First-principles data

With rev-vdW-DF2, we obtain for a sheet of BP (space group P63/mmc) (5 layers) (remark: doubtful: the gap is so narrow that the bands may be crossed or inverted) a calculated energy gap of 0.03 eV. In the lab, bulk BP (adamantine, F-43m) shows a band gap of 2.0 eV (300 K).
With PBEsol, we obtain for metacinnabar (HgS) a bulk modulus of 60 GPa. When HgS (cinnabar, P3121) is measured, the bulk modulus is 19.4 GPa (diamond-anvil powder XRD).
Calculations on the (010) surface of Cd4SSe3 (space group Cm) (6.4 Å film) with PBEsol yield an electron affinity χ of 4.07 eV.
With PET-OMAD-S (machine-learned potential), we obtain for cubic LiI (lithium iodide) (space group Fm-3m) a volume per atom of 25.7 A^3/atom. Experimentally, it has a volume of 27.00 Å³/atom (diffraction).
Calculations on BiTeCl (space group P63mc) with r²SCAN+D3(BJ) yield a volume per atom of 33.1 A^3/atom.
Calculations on a 2D sheet of hexagonal AsB (space group P6_3/mmc) (1-layer-thick film) with LDA yield a formation energy per atom of 0.50 eV atom⁻¹.
Calculations on a (111) slab of L12 Au3Pt (space group Pm-3m) (4.7 Å thick layer) with PBEsol yield a calculated energy gap of 0.00 eV.
Calculations on a 2D sheet of monoclinic HfZrS4 (hafnium zirconium sulfide) (space group C2/m) (thickness of 2 layers) with LDA yield a mh* (harmonic average over directions) of 0.234 m₀.
Calculations on a film, in (010) orientation, of TiVS2 (titanium vanadium sulfide) (~12 Å thick, indexed on the ordered crystal's axes) with r²SCAN yield a density of states within about 0.2 eV of the Fermi energy of 0.568 states/eV per atom.
With PBE0@PBE, we obtain for carbon replacing nitrogen (site 5 of 8) in monoclinic Ge3N8Si3 (space group Pm) (12.5% C doping) a calculated energy gap between occupied and unoccupied states of 2.104 eV, a total magnetic moment per cell of 0.997 Bohr magnetons and a maximum local spin moment of 0.225 Bohr magnetons.
Calculations on a 2D sheet of VCoCr2Cl12 (vanadium cobalt chromium chloride) with LDA yield a net spin moment of 0.50 μ_B/atom.
With PBEsol, we obtain for a neutral native oxygen interstitial in monoclinic LuO7ScSi2 (space group C2) (33-atom supercell) a largest displacement of a host atom of 0.963 Å.
With PBE, we obtain for a substitutional antimony dopant (site 1 of 2) in 4H-Ge (substituted fraction x = 1/32) (remark: doubtful) a substitutional energy of 0.49 eV.
Calculations on a (11-20) slab of trigonal CdNSbSi (space group P3m1) (3.9 Å thick layer) with LDA yield an electron affinity χ of 3.46 eV.
With r²SCAN, we obtain for InAuSn8 (space group C222) (remark: doubtful: it includes the strain energy of another functional's geometry) an alloy formation enthalpy from the Ccce parent compounds AuSn4 and InSn4 of 2.756 meV per atom.
With PBEsol, we obtain for a (100) slab of tetragonal YTiGe (yttrium titanium germanide) (space group P4/nmm) (10.0 Å thick layer) a surface energy σ of 1.73 J/m².
Calculations on a (010) slab of monoclinic intermetallic RuIr5 (space group C2/m) (4.0 Å thick layer) with r²SCAN yield a work function Φ of 4.78 eV.
Calculations on a (110) slab of B2 CoFe (8.0 Å thick layer) with PBE yield a work function Φ of 4.87 eV.
Calculations on a (010) slab of monoclinic HfSnO4 (hafnium tin oxide) (space group P2_1/m) (5.2 Å thick layer) with PBEsol yield an ionisation energy of 6.01 eV.
With PBEsol, we obtain for monoclinic GdAlO3 (gadolinium aluminum oxide) (space group C2/m) a formation energy per atom of -3.31 eV atom⁻¹. As measured, GdAlO3 (perovskite, Pnma) has a formation enthalpy of -1785 kJ/mol (298 K).
Calculations on a 2D sheet of trigonal MoSeTe (space group P-3m1) (thickness of 2 layers) with optB88-vdW yield an electron affinity χ of 4.58 eV.
With PBE, we obtain for a (001) slab of tetragonal intermetallic CuAuSn (space group I4/mmm) (6.5 Å thick layer) an avg. NN distance rNN of 2.744 Å, a separation of the film's two opposite outermost atomic planes of 3.909 Å and a minimum atomic pair distance r_min of 2.687 Å.
With PBEsol, we obtain for a neutral vacant silicon site (5-fold site) in monoclinic O3SiZn (space group Cm) (supercell size: 30 atoms, reference: pure elements) an energy of formation of 10.61 eV.
Calculations on orthorhombic intermetallic Pt5Ga3 (space group Cmmm) with r²SCAN yield a density of states within about 0.4 eV of the Fermi energy of 0.292 states/eV per atom.